GGA-PBEsol run on La3HfN2 [I4/mmm, tetragonal] finished: D(E) averaged from about 0.2 eV below to about 0.2 eV above EF = 0.852 states/eV per atom
PET-OMat-S (machine-learned potential) run on Ti6AlGa2N3 [C2/m, monoclinic], ordering with C2/m symmetry, 33% of pairs unlike finished: formation energy from the elements = -1.2 eV/atom
PBEsol+SOC run on Co3Ge [Fm-3m] finished: magnetic moment per atom = 1.0 μ_B/atom
CHGNet 0.3.0 (machine-learned potential) run on PtSn4-type IrSn4, ε_biax = -3.6% in the (010) plane finished: mean atomic volume = 24 Å³/atom; vs expt.: unstrained IrSn4 (I41/acd): volume 22.66 Å³/atom (diffraction)
SevenNet-l3i5 (machine-learned potential) run on Fe3Pt2Ni3 [P-4m2, tetragonal] finished: formation energy from the elements = -0.1 eV/atom
GW (G0W0 from HSE06) run on SiSb4Te7 [P-3m1, trigonal] (remark: doubtful) finished: theoretical minimum direct band gap = 0.508 eV
r²SCAN run on L21 TiCo2Al finished: formation energy from the elements = -0.6 eV/atom; vs expt.: formation enthalpy -220 kJ/mol (powder, 298 K, high-temperature direct synthesis calorimetry)
GGA-PBEsol run on Ag4InBi [F-43m] (remark: doubtful) finished: transverse acoustic velocity vT in polycrystalline form = 1.346 km s⁻¹, Debye temperature from elastic constants = 166.7 K
r²SCAN run on Mn2NiMoO6 [R3, rhombohedral], pressurized to 2 GPa (remark: doubtful: the average over energy may be far from the value at the Fermi level itself, and can even change the other way) finished: spin polarization near EF = -97.06 %
GGA-PBEsol run on YAgSe2 [C2/m, monoclinic], ε_biax = -3% in the (100) plane finished: effective mass of electrons = 0.81 mₑ
rev-vdW-DF2 run on Mg2Sc6O [Fm-3m, cubic], ε_biax = -4.5% in the (110) plane finished: theoretical electronic band gap = 0.0 eV
GGA-PBEsol run on SrMnWO6 [P312, trigonal] (remark: without LO-TO splitting) finished: top zone-centre optical mode = 785 1/cm